DFT results

- TaNb6WC4 in P3m1, at 4 GPa: PBEsol mean atomic volume 13.4 Å³/atom
- TiSiO4 in Cmmm: rigid-ion Morse (force field) lowest optical phonon frequency at Γ (imaginary shown as negative) 37.97 cm^-1
- Fe₄Ag₃Pt₂ in Imm2, no. 44: PBEsol calculated E_gap 0.00 eV
- ordered HgS₀.₂Te₀.₈ in Imm2, no. 44: Stillinger-Weber (force field) polycrystalline shear modulus in the Voigt-Reuss-Hill approximation 14.95 GPa, Young's modulus E in the Hill approximation 40.50 GPa, isotropic Poisson ratio (VRH) 0.355, polycrystalline longitudinal sound velocity 2.866 km/s, speed of sound (shear waves, polycrystal) 1.359 km/s, elastic Debye temperature θD 143.8 K
- VAu₂ in P6/mmm, no. 191: r²SCAN (remark: not the ground state; doubtful) formation enthalpy 0.11 eV per atom
- CuIn₂PtO₆ in R3, no. 146: PBEsol magnetic moment per atom 0.10 Bohr magnetons per atom
- Ga₇N₂P₂As₃ in Cm, no. 8: r²SCAN CBM effective mass 0.09 mₑ
- CrPt₉Ag₂ in P4/mmm, no. 123: PBEsol+SOC N(E) within ~0.4 eV of EF 1.035 states/eV per atom, largest atomic spin magnetic moment 2.327 μB, largest single-atom μ_orb (magnitude) 0.153 μB
- C10H5ClS3 in P-1: RS-DDH calculated lowest direct bandgap 2.665 eV
- SnPt₂S₃Se₃ in P3m1, no. 156: SCAN+rVV10 formation enthalpy -0.46 eV per atom
- MnSe in P-3m1: PBEsol+DMFT largest local d moment surviving at long times in the paramagnet 4.753 μB, largest equal-time local magnetic moment of any d shell 4.779 μB
- SrYAuS3 in P21/m: evGW0@r2SCAN calculated lowest direct bandgap 1.125 eV
- Ni₃Te₄ in R3̄m, no. 166, at 20 GPa: PBEsol mean atomic volume 16.8 Å³/atom
- Bi₂Ge₂S₇ in C2/m, no. 12: MACE-MPA-0 (machine-learned potential) B0 28 GPa
- TlRbLi2Te2 in P4mm: PBEsol B0 15 GPa
- Mg3Pt3Zn2 in Immm: r²SCAN a 3.633 Å, lattice constant b 4.059 Å, length of lattice vector c 16.47 Å, D_calc 10.79 g/cm3, average nearest-neighbor distance 2.686 Å
- CrIr7 in Fm-3m, +3% biaxial strain in the (111) plane, other dimensions held: LDA N(E) within ~0.2 eV of EF 0.958 states/eV per atom, spin polarisation near the Fermi level 11.57 %, largest atomic spin magnetic moment 1.714 μB, uniaxial magnetocrystalline anisotropy constant Ku (positive for easy axis) 0.208 MJ/m³, atomic orbital magnetic moment (most magnetic element) 0.075 μB, strain-induced change in total energy 65.73 meV atom⁻¹
- C₃H₅N₉ in P1̄, no. 2, ε_biax = +1.5% in the (001) plane: r2SCAN+D3(BJ)-ATM mean atomic volume 9.8 Å³/atom [observed: unstrained C3H5N9 (P-1): volume 9.92 Å³/atom (150 K, diffraction)]
- MnCo₂In in Fm3̄m, no. 225: MACE-MPA-0 (machine-learned potential) lowest optical phonon frequency at Γ (imaginary shown as negative) 188.2 cm^-1
- Cd2Be4Se3Te3 in P3m1, +2.4% biaxial strain in the (0001) plane: HSE06 calculated E_gap 1.46 eV
- Ba₃Lu₂S₆ in I4/mmm, no. 139: r²SCAN mh* (harmonic average over directions) 0.704 mₑ, optical transition energy (median) 6.281 eV
- Sc2Sn2O7 in C2/m: r²SCAN (remark: doubtful) mh* (harmonic average over directions) 2.383 mₑ
- PdNi₂CuIn₆ in Pm, no. 6: SevenNet-0 (machine-learned potential) formation enthalpy -0.20 eV per atom
- ordered Mg₀.₁₂₅Cd₀.₈₇₅S₀.₅Se₀.₅ in P3m1, no. 156: PBEsol mh* (harmonic average over directions) 0.297 mₑ